We ran r2SCAN+rVV10 on TlBCl₄ [No. 2] and found that its volume is 26.7 Å³/atom.
When BaBiO₂Cl [No. 65] is calculated with HSE06, the theoretical band gap is 3.79 eV. Measurements on BaBiO2Cl (Cmcm) find a band gap of 3.71 eV (powder, UV-vis diffuse reflectance).
When ICl₃ [No. 2] is calculated with r2SCAN+D4, the density is 3.17 g/cm³ and the energy above competing phases is -76 meV/atom. As measured, it has a density of 3.202 g/cm³ (269 K).
We ran PBE on intermetallic ZrNiZn [No. 189] and found that its density is 7.57 g/cm³, its energy above competing phases is -52 meV/atom, its cohesive energy is 4.46 eV/atom and its states at Fermi level is 0.71 per eV per atom.